{"compound": "Na2PtBr4", "space_group": "P4/mmm, #123", "method": "r²SCAN", "electric field gradient Vzz at the Br site [10²¹ V/m²]": 37.71, "field-gradient asymmetry (Vxx − Vyy)/Vzz at the Br nucleus": 0.06, "⁷⁹Br NQR frequency [MHz]": 140.8, "⁷⁹Br nuclear quadrupole coupling constant [MHz]": 281.5}
{"compound": "TiPdSb", "space_group": "F-43m", "system": "compare: mixture", "method": "RPBE against the same mixture", "E_RPBE(compound) − E_RPBE(competing-phase mixture) [meV per atom]": 97}
{"compound": "lead diselenide", "space_group": "I4/mcm, #140", "method": "r²SCAN", "density [g/cm³]": 7.41, "formation energy with respect to competing phases [meV per atom]": 43, "cohesive energy of the solid [eV per atom]": 3.03}
{"compound": "barium tellurite", "space_group": "Pna2_1, #33", "method": "r2SCAN, averaged at 300 K", "average effective mass of holes [m0]": 1.44}
{"compound": "IrCd5", "space_group": "P-62m, #189", "method": "r²SCAN", "E_f [eV per atom]": 0.05}
{"compound": "LuAlTeO6", "space_group": "P312, #149", "method": "r2SCAN+rVV10", "magnetization M [μB/atom]": 0.00}
{"compound": "RaGe2Br6", "space_group": "P4/mmm", "method": "r2SCAN+rVV10", "calculated Kane energy EP of the lowest direct interband transition [eV]": 6.06, "calculated energy of the absorption threshold above the fundamental gap [eV]": 0.06}
{"compound": "HfTe", "space_group": "P4/nmm, #129", "system": "wavelength: 633, thickness: 10", "method": "r2SCAN+D4", "chroma in the L*a*b* color space": 2, "solar-weighted absorptance of a planar surface [%]": 58, "visible light transmittance of a 10 nm thick film [%]": 28, "width of the hyperbolic energy window [eV]": 0.00}
{"compound": "SrScHO2", "space_group": "P4/mbm, #127", "method": "HSE", "calculated band gap [eV]": 3.78}
{"compound": "Ba5O4(O2)", "space_group": "Cm", "method": "GGA-PBEsol", "cell volume per atom [Å³ per atom]": 19.6}
{"compound": "ErRhO3", "space_group": "Pnma, #62", "method": "r²SCAN", "remark": "4f levels left out", "calculated band gap [eV]": 1.31}
{"compound": "Hf2B2Bi", "space_group": "P-6m2, #187", "method": "phonons alone in PBEsol, at 300 K", "electron mean free path at room temperature [nm]": 7.3}
{"compound": "NbZnAl2", "space_group": "P4/mmm", "method": "r²SCAN", "cell volume per atom [Å³ per atom]": 15.3}
{"compound": "Na9Li16Lu6Ir5", "space_group": "P4/mmm, #123", "method": "r²SCAN", "density [g/cm³]": 4.49, "formation energy with respect to competing phases [meV per atom]": 29, "cohesive energy of the solid [eV per atom]": 2.96, "density of states at the Fermi level [per eV per atom]": 0.44}
{"compound": "Li5Pt2", "space_group": "Ibam, #72", "method": "r2SCAN+rVV10", "cell volume per atom [Å³ per atom]": 14.5}
{"compound": "PtIn6Ga2O8", "space_group": "Fm-3m, #225", "method": "HSE", "calculated minimum direct band gap [eV]": 1.66}
{"compound": "Y3H2S2", "space_group": "R-3m", "method": "phonons alone in r2SCAN, at 300 K", "electron mean free path λ at room temperature (r2SCAN) [nm]": 6.3}
{"compound": "Sc2MoC2N", "space_group": "P6_3/mmc, #194", "method": "phonons alone in PBEsol, at 300 K", "electron mean free path at room temperature [nm]": 1.2}
{"compound": "antiperovskite Mg3AsN", "method": "HSE", "calculated minimum direct band gap [eV]": 2.31}
{"compound": "LiGdS2", "space_group": "R-3m, #166", "method": "r²SCAN", "E_f [eV per atom]": -2.07}
{"compound": "Li2PdZnGa2", "space_group": "P-3m1", "method": "PBEsol, Reuss's bound at 300 K", "BR (300 K, PBEsol) [GPa]": 67.1}
{"compound": "NaTaO2", "space_group": "P-6m2, #187", "method": "r2SCAN+rVV10", "magnetization M [μB/atom]": 0.00}
{"compound": "Sn5SiO4(PO4)2", "space_group": "Iba2, #45", "method": "r2SCAN with spin-orbit coupling", "r2SCAN+SOC band gap [eV]": 3.65}
{"compound": "lithium tungstate-IV", "space_group": "C2/c, #15", "method": "r2SCAN+rVV10", "cell volume per atom [Å³ per atom]": 9.9, "observed": "volume = 10.36 Å³/atom (diffraction)"}